With PET-OMat-S (machine-learned potential), we obtain for Al substituting for Co in V2CoGa in P4/mmm (1 in 8) a substitution energy E_sub of 0.0 eV. Calculations on the (100) surface of SrScHfPt2 in I-4m2 (4.5 Å film) with PBEsol yield a surface formation energy of 1.3 J/m^2. With HSE06, we obtain for Ge incorporated on the As sublattice (Ge(As)) (site 1 of 2) in As1 Ru1 Se1 in P21 (substituted fraction x = 1/12) (remark: doubtful: the run may have ended in a false, metastable or unconverged electronic or spin state) a calculated largest energy gap near the Fermi level of 1.480 eV and a calculated ε(lowest unoccupied) − ε(highest occupied) of 0.000 eV. With HSE06, we obtain for Br2 Cl4 K2 Mn1 in I4/mmm an a-axis lattice constant of 7.101 Å, a length of lattice vector c of 10.12 Å, a D_calc of 2.830 g/cc, a mean distance to the closest neighbouring atom of 2.599 Å and a minimum nearest-neighbour distance of 2.272 Å. Calculations on Al3 Pt1 Si2 Y3 in P-62m with HSE06 yield a calculated energy band gap of 0.0 eV. Calculations on a neutral Al-on-Ag antisite defect (Al(Ag)) (next to 4 Ag and 6 Al) in Ag5 Al7 Y1 in C2 (cell size N_atoms = 26) with HSE06 yield a density of states N(E) averaged over approximately E_F ± 0.4 eV of 0.230 states/eV per atom. Calculations on a neutral Ge interstitial (Ge(i)) in Ga2 Ge1 Mn2 in P-3m1 (cell size N_atoms = 30) with r2SCAN yield a density of states N(E) averaged over approximately E_F ± 0.4 eV of 0.415 states/eV per atom, a spin polarisation of the electronic states near the Fermi level of -20.99 %, a net magnetic moment of the simulation cell (spin only) of 28.11 μB and a highest spin moment of any atom of 3.271 μB. With SG4, we obtain for the (010) surface of Mg2La3In4 in C2/m (9.9 Å film) a density of states N(E) averaged over approximately E_F ± 0.2 eV of 0.829 states/eV per atom. With r2SCAN, we obtain for S incorporated on the Se sublattice (S(Se)) in a sheet of Se2 Te1 (substituted fraction x = 1/24) a calculated largest energy gap near the Fermi level of 1.733 eV and a calculated ε(lowest unoccupied) − ε(highest occupied) of 1.733 eV. With r2SCAN, we obtain for Al1 Cu1 S1 Se1 in P-4 a mean atomic volume of 20 Å³ per atom. With r2SCAN, we obtain for the (100) surface of Ge2 Pd2 Tb1 in I4/mmm (t_film = 8.4 Å) a density of states N(E) averaged over approximately E_F ± 0.2 eV of 0.896 states/eV per atom, a spin polarisation of the electronic states near the Fermi level of -40.73 % and a highest spin moment of any atom of 5.953 μB. With HSE06, we obtain for the (101) surface of Cu4 Ni1 Pd1 in P4/mmm (t_film = 10.2 Å) an E_vac − E_F of 4.5 eV. With HSE06, we obtain for Ni4 Zn1 in I4/m a calculated energy band gap of 0.0 eV. With BEEF-vdW, we obtain for Ni incorporated on the Pt sublattice (Ni(Pt)) in Cu1 Pt1 Ta1 Zn1 in F-43m (substituted fraction x = 1/8) (remark: doubtful: it includes the strain energy of another functional's geometry) a substitution energy E_sub of 0.8 eV. Calculations on Ca2 Ga7 Sr1 Zn2 in R-3m with PBEsol yield a polycrystalline shear wave velocity of 2.448 km s⁻¹ and a Debye temperature derived from elastic moduli of 301.4 K. With HSE06, we obtain for B incorporated on the C sublattice (B(C)) (next to 4 Ge) in ordered Sn0.5Ge2.5C in Cm (substituted fraction x = 1/8) a density of states N(E) averaged over approximately E_F ± 0.4 eV of 0.063 states/eV per atom. With HISS+SOC, we obtain for Sc substituting for Ta in TaSi2 in P3112 (1 in 9) a density of states N(E) averaged over approximately E_F ± 0.4 eV of 0.209 states/eV per atom. Calculations on a neutral N-site vacancy (V(N)) (site 2 of 3) in Al4 In2 N3 P3 in P3m1 (vs. pure elements, 48 atoms/cell) with r2SCAN yield a formation energy E_f of 2.6 eV. Calculations on Ge incorporated on the Zn sublattice (Ge(Zn)) in N6 Zn1 in P1 (substituted fraction x = 1/4) with r2SCAN+rVV10 yield a calculated largest energy gap near the Fermi level of 3.240 eV and a calculated ε(lowest unoccupied) − ε(highest occupied) of 3.240 eV. With r2SCAN, we obtain for tetragonal BaFe2As2 in I4/mmm a density of states N(E) averaged over approximately E_F ± 0.4 eV of 0.751 states/eV per atom. With r2SCAN, we obtain for a neutral Sn-on-Cd antisite defect (Sn(Cd)) in Cd1 Ge2 O7 Sn1 in Imma (vs. pure elements, 44 atoms/cell) a formation energy E_f of 1.5 eV. With r2SCAN, we obtain for a neutral Pt-on-Hf antisite defect (Pt(Hf)) (site 1 of 2) in a sheet of Hf3 Pt1 S8 (cell size N_atoms = 36) an E_vac − E_CBM of 5.0 eV. Calculations on the (110) surface of ordered PbSe0.5Te0.5 in P2/m (t_film = 11.5 Å) with HSE06 yield a calculated energy band gap of 1.1 eV. Experimentally, bulk PbSe0.5Te0.5 (alloy, Fm-3m) has a band gap of 0.3 eV (300 K, optical gap). Calculations on the (11-20) surface of Ni6 Pd1 in R-3m (t_film = 3.8 Å) with PBEsol yield an E_vac − E_F of 4.7 eV. Calculations on Cu1 Ga1 Zr1 in Pnma with HISS yield a density of states N(E) averaged over approximately E_F ± 0.4 eV of 0.486 states/eV per atom. With HSE06, we obtain for Ga incorporated on the Al sublattice (Ga(Al)) in double perovskite strontium aluminum niobate (substituted fraction x = 1/4) a calculated largest energy gap near the Fermi level of 4.588 eV and a calculated ε(lowest unoccupied) − ε(highest occupied) of 4.588 eV. Calculations on Cd incorporated on the Mg sublattice (Cd(Mg)) (site 3 of 3) in Al1 Mg2 Pt3 in Cmmm (substituted fraction x = 1/12) with SevenNet-0 (machine-learned potential) yield a substitution energy E_sub of 1.1 eV. Calculations on the (10-10) surface of Ti6N2O in P-31m (13.4 Å film) with r2SCAN yield an E_vac − E_F of 3.1 eV. Calculations on the (11-20) surface of europium in P63/mmc (t_film = 11.4 Å) with HSE06 yield a calculated energy band gap of 0.0 eV. Measurements on bulk Eu (phase not stated) find a band gap of 0 eV (metallic, no gap). Calculations on a sheet of In3GaSe2S2 in Pm (2 layers) with LDA (remark: doubtful) yield an E_vac − E_VBM of 6.1 eV. With HSE06, we obtain for Nb incorporated on the Ta sublattice (Nb(Ta)) (site 1 of 2) in C5 Mo1 Ta2 Zr2 in Cm (substituted fraction x = 1/6) a substitution energy E_sub of 0.1 eV. Calculations on the (100) surface of BaRu2O6 in Pbam (9.0 Å film) with r2SCAN+D3(BJ)-ATM yield a surface formation energy of 1.0 J/m^2.